Calculated properties

crystal  space group  case  functional  remark  result  experiment
B2 NiAl  -  -0.75% equibiaxial strain in (111)  EAM (force field)  -  energy relative to the unstrained cell 1.474 meV/atom; mean in-plane stress, positive in tension -2.814 GPa  -
tetragonal O2 Ti1  P42/nmc  in the unit cell of HfO2  DFT-r2SCAN  -  mean distance to the nearest neighbour 1.947 Å; mean distance from the Ti site to its 4 nearest neighbours 1.947 Å  -
Ru3HgC  Pm-3m  -3% uniaxial strain along [110], other dimensions held  rev-vdW-DF2  doubtful  net moment 0.0 μB per atom  -
tetragonal Co6 Ga2 Mn3 Si1  I4/mmm  -  DFT-PBEsol  -  energy of formation -0.3 eV per atom  -
cubic In1 O3 W1  Pm-3m  starting from the Pm-3m structure  LDA (VWN)  doubtful  density of states within about 0.4 eV of the Fermi level 0.245 states/eV per atom  -
monoclinic La2 Nb1 O8 Ta1  P2  -  AM05  -  mean electron mass 2.24 electron masses  -
BaMgSe2  R-3m  at 4 GPa  DFT-PBE  -  lowest optical phonon at the zone centre (negative if imaginary) 101.3 cm⁻¹  -
Pb2CdS3  P-3m1  -  MACE-MPA-0 (machine-learned potential)  without LO-TO splitting  top optical phonon 262 cm⁻¹  -
In2Al4PAs5  Cm  -  MACE-MPA-0 (machine-learned potential)  -  elastic Debye temperature 308.1 K  -
orthorhombic Nb1 O4 Ta1  Cmmm  -  DFT-r2SCAN  -  energy of formation -2.8 eV per atom  -
tetragonal Cd1 Cu1 S2  P-4m2  -  RPBE  -  volume 23 Å³ per atom  -
monoclinic Co1 Ni2 Pt1  P2/m  in the unit cell of CoNi2Cu  optB88-vdW  -  net moment 0.7 μB per atom  -
high cristobalite (SiO2)  -  uniaxial strain ∥ [111]: +2.4%, transverse dimensions constant  PET-OMAD-S+D3(BJ) (machine-learned potential)  -  energy relative to the unstrained cell 7.536 meV/atom; uniaxial stress, positive in tension 5.844 GPa  -
cubic Co1 Cr2 Ga1  Fm-3m  P = 6 GPa  DFT-PBE  -  mean Fermi velocity 1.904 10⁵ m/s; largest spin moment on one atom 2.172 μB  -
orthorhombic Ge2 S1 Se1  Pmc21  -  GW (G₀W₀@PBE)  -  computed band gap 1.2 eV  Ge2 S1 Se1 (alloy, Pnma): band gap = 1.28 eV (optical absorption)
rhombohedral C2 Sc1 Ti1  R-3m  +2% strain applied along the [0001] axis  DFT-PBEsol  -  volume 11 Å³ per atom  -
orthorhombic O4 Pt1 Rh1  Pmmm  +1.2% equibiaxial strain in (001)  DFT-PBE  -  lattice constant a 3.205 Å; lattice constant b 6.522 Å; lattice constant c 6.413 Å; density 8.967 g/cm³; mean distance to the nearest neighbour 1.998 Å; shortest distance from Rh to its first shell of neighbours 1.977 Å  -
RuMn3S8  R-3  -  DFT-PBE  -  net moment 0.3 μB per atom  -
tetragonal SrC2  -  uniaxial strain ∥ [110]: +3%, transverse dimensions constant  PET-OMAD-S (machine-learned potential)  -  energy relative to the unstrained cell 4.720 meV/atom; uniaxial stress, positive in tension 2.542 GPa  -
tetragonal As6 Ga7 Sb1  I-4m2  -  GFN1-xTB (tight binding)  -  lowest optical phonon at the zone centre (negative if imaginary) 28.31 cm⁻¹  -
Mo  Im-3m  -  r2SCAN+rVV10  -  density of states within about 0.2 eV of the Fermi level 0.560 states/eV per atom; mean Fermi velocity 8.438 10⁵ m/s; shear modulus (Hill average) 131.3 GPa; Young's modulus (Hill average) 340.8 GPa; elastic constant C11 506.2 GPa; elastic constant C12 167.4 GPa  shear modulus = 125.6 GPa (bcc, polycrystal, 298 K), Young's modulus = 320 GPa (bcc, 293 K), C11 = 460 GPa (single crystal, 293 K, ultrasonic), C12 = 176 GPa (single crystal, 293 K, ultrasonic)
orthorhombic Ge1 Si7 Sn2  Imm2  under +4.5% shear between [001] and [100]  MS2  -  energy relative to the unstrained cell 9.065 meV/atom; shear stress 2.826 GPa  -
wurtzite SiC  -  -  DFT-PBEsol  without LO-TO splitting  top optical phonon 826 cm⁻¹  SiC (3-layer polytype, F-43m): highest zone-centre phonon = 795 cm⁻¹ (Raman)
PbTiO3  Amm2  -  DFT-PBE  -  volume 13 Å³ per atom  PbTiO3 (P4mm): volume = 12.62 Å³/atom (298 K, diffraction)
VTiCN  P4/mmm  -  PET-OMAD-S (machine-learned potential)  -  energy of formation -1.1 eV per atom  -
orthorhombic Al1 As1 In3 P3  Amm2  P = 3 GPa  DFT-PBE  -  lattice constant a 3.811 Å; lattice constant b 10.85 Å; lattice constant c 7.707 Å; density 5.621 g/cm³; mean distance to the nearest neighbour 2.625 Å; shortest distance from Al to its first shell of neighbours 2.540 Å  -
MgSO4  Cmcm  -2.25% uniaxial strain along [010]  DFT-r2SCAN  -  volume 11 Å³ per atom  unstrained MgSO4 (Cmcm): volume = 11.03 Å³/atom (300 K, diffraction)
CuCl  P4/nmm  -  optB88-vdW  without LO-TO splitting  top optical phonon 235 cm⁻¹  CuCl (F-43m): highest zone-centre phonon = 166 cm⁻¹ (4.2 K, inelastic neutron scattering)
monoclinic Ge1 Sn1 Te2  C2/m  -0.75% equibiaxial strain in (100)  DFT-PBE  -  energy relative to the unstrained cell 0.663 meV/atom; mean in-plane stress, positive in tension -0.481 GPa  -
monoclinic Mg3 Ni2 O6 Sr1  Cm  -  PBE+U  -  largest spin moment on one atom 1.760 μB  -
Hf3Zr2TiN6  Cm  -1% uniaxial strain along [100]  MACE-MPA-0 (machine-learned potential)  -  volume 12 Å³ per atom  -
trigonal Al1 Ga2 N6 Sc3  P3m1  +3% equibiaxial strain in (0001)  DFT-PBE  -  strain normal to the (0001) plane -3.621 %  -